First-principles data

MACE-MPA-0 (machine-learned potential) gives trigonal Ti2Mo2CN3 (P3m1, no. 156) a mean atomic volume of 10.1 Å³ per atom.
When SrF2 (Fm-3m) is measured, the volume is 15.54 Å³/atom (diffraction). r2SCAN+rVV10 gives fluorite-type strontium difluoride a mean atomic volume of 16.0 Å³ per atom.
As measured, SrZrO3 (Pnma) has a volume of 13.79 Å³/atom (diffraction). MACE-MPA-0 (machine-learned potential) predicts that tetragonal strontium zirconium trioxide (P4mm, no. 99) has a mean atomic volume of 14.9 Å³ per atom.
PET-MAD-S 1.6 (machine-learned potential) predicts that trigonal Sr-In-Al-Pb compound Sr2In2AlPb (P3m1, no. 156) (remark: doubtful: it relaxed to a cell whose proportions differ from the given one's by over 8%) has a mean atomic volume of 31.0 Å³ per atom.